Computed values

AlAg6Mg (#123), Hg-on-Al substitution, 1 of 4 replaced
functional: PBEsol
N(E) within ~0.4 eV of EF: 0.285 states/eV per atom

CoFeBaP2 (#119)
functional: r²SCAN
N(E) within ~0.4 eV of EF: 0.469 states/eV per atom

Au4Pd4Ba3 (#121), neutral Au-on-Pd antisite, 33-atom host supercell
functional: r²SCAN
remark: doubtful: the average over energy may be far from the value at the Fermi level itself, and can even change the other way
N(E) within ~0.4 eV of EF: 0.218 states/eV per atom

VMoTa3Se10 (#160), neutral Se monovacancy (site 2 of 10), 45-atom host supercell
functional: LDA
N(E) within ~0.4 eV of EF: 0.575 states/eV per atom
spin polarisation in the vicinity of the Fermi level: 4.00 %
total magnetic moment per cell: 1.468 Bohr magnetons
highest spin moment of any atom: 0.537 Bohr magnetons

MoTa4Nb (#2)
functional: LDA
N(E) within ~0.4 eV of EF: 1.067 states/eV per atom

ordered Hf0.5Zr0.5N (#187), W-on-Hf substitution, 1 of 9 replaced
functional: HSE06
N(E) within ~0.4 eV of EF: 0.221 states/eV per atom

HfRuNiSi2 (I-4m2), neutral Hf-on-Ru antisite, 25-atom cell
functional: BEEF-vdW
N(E) within ~0.4 eV of EF: 0.496 states/eV per atom

Zr6NO2 (Pnnm)
functional: LDA
N(E) within ~0.4 eV of EF: 0.618 states/eV per atom

Pt2IrTi (#123)
functional: r2SCAN+SOC
N(E) within ~0.4 eV of EF: 0.497 states/eV per atom

NiRuSi (#156), Zn-on-Ni substitution (next to 3 Ni, 6 Ru and 5 Si), 1 of 12 replaced
functional: HSE06
N(E) within ~0.4 eV of EF: 0.382 states/eV per atom

ordered Ba0.5Sr0.25Ca0.25 (#216), neutral Ba-on-Sr antisite, 32-atom host supercell
functional: HSE06
N(E) within ~0.4 eV of EF: 1.225 states/eV per atom

Sr19LaPd8In4 (Cm)
functional: PBEsol
N(E) within ~0.4 eV of EF: 0.609 states/eV per atom

NbVMn2 (P4/mmm), Mg substituting for Mn, 25% Mg
functional: v2-sregTM
N(E) within ~0.4 eV of EF: 0.710 states/eV per atom

AuPdO2 (#194), neutral Pd monovacancy, 32-atom host supercell
functional: rVV10
N(E) within ~0.4 eV of EF: 0.507 states/eV per atom

NbTe5 (#63), Sb-on-Nb substitution, 1 of 6 replaced
functional: optB88-vdW
N(E) within ~0.4 eV of EF: 0.426 states/eV per atom

ordered HfS0.6SeTe0.4 (#156), neutral Se-on-S antisite (site 3 of 3), 45-atom host supercell
functional: HSE06+D3(BJ)
N(E) within ~0.4 eV of EF: 0.145 states/eV per atom

Ir2TaZrSi2 (#11), Sc-on-Ta substitution, 1 of 4 replaced
functional: HSE06
N(E) within ~0.4 eV of EF: 0.351 states/eV per atom

FeZr6Si2 (#157), neutral Fe-on-Si antisite, 27-atom host supercell
functional: optPBE-vdW
N(E) within ~0.4 eV of EF: 1.066 states/eV per atom

PdNiGe (P4/nmm)
functional: PBEsol
N(E) within ~0.4 eV of EF: 0.221 states/eV per atom

InZnAg (#156)
functional: r2SCAN+SOC
N(E) within ~0.4 eV of EF: 0.300 states/eV per atom

PtPd3Se8 (C2/m)
functional: r2SCAN+rVV10
N(E) within ~0.4 eV of EF: 0.342 states/eV per atom

FeMnSi2 (#123), neutral Mn-on-Fe antisite, 32-atom host supercell
functional: r2SCAN+rVV10
remark: doubtful: the cells may be in different spin or electronic states, so their differences needn't come from the stated change
N(E) within ~0.4 eV of EF: 0.496 states/eV per atom

Al3Np (#221)
functional: r²SCAN
remark: not the ground state
N(E) within ~0.4 eV of EF: 1.002 states/eV per atom
spin polarisation in the vicinity of the Fermi level: 53.66 %
highest spin moment of any atom: 3.285 Bohr magnetons
experiment: ordered moment = 1.3 μB (polycrystal, for Np, neutron diffraction and 237Np Mössbauer spectroscopy)

A15 RhCr3, Pt-on-Rh substitution, 1 of 8 replaced
functional: PBEsol
N(E) within ~0.4 eV of EF: 1.408 states/eV per atom

Rh4MgGe6 (#121), neutral Rh monovacancy, 33-atom host supercell
functional: r²SCAN
N(E) within ~0.4 eV of EF: 0.272 states/eV per atom

Zn3IrSc4 (#123), neutral Zn monovacancy (site 1 of 3), 32-atom host supercell
functional: PBEsol
N(E) within ~0.4 eV of EF: 0.681 states/eV per atom

Ni6MnTa (#123)
functional: AM05
N(E) within ~0.4 eV of EF: 0.627 states/eV per atom
spin polarisation in the vicinity of the Fermi level: 21.03 %
highest spin moment of any atom: 3.379 Bohr magnetons

SnGeSi (P-3m1)
functional: LDA
N(E) within ~0.4 eV of EF: 0.237 states/eV per atom

ScCaSe2 (#129), neutral Sc-on-Se antisite (next to 1 Ca and 5 Sc), 32-atom host supercell
functional: HSE06
N(E) within ~0.4 eV of EF: 0.321 states/eV per atom

YbCuPbSe3 (Cmcm)
functional: r²SCAN
remark: doubtful
N(E) within ~0.4 eV of EF: 2.117 states/eV per atom

Y4O (#221), Lu-on-Y substitution (12-fold site), 1 of 32 replaced
functional: rev-vdW-DF2
N(E) within ~0.4 eV of EF: 1.172 states/eV per atom

Ni6VSi (#123), Pt-on-Ni substitution (next to 8 Ni and 4 Si), 4.17% Pt substitution
functional: r²SCAN
remark: doubtful: the average over energy may be far from the value at the Fermi level itself, and can even change the other way
N(E) within ~0.4 eV of EF: 0.791 states/eV per atom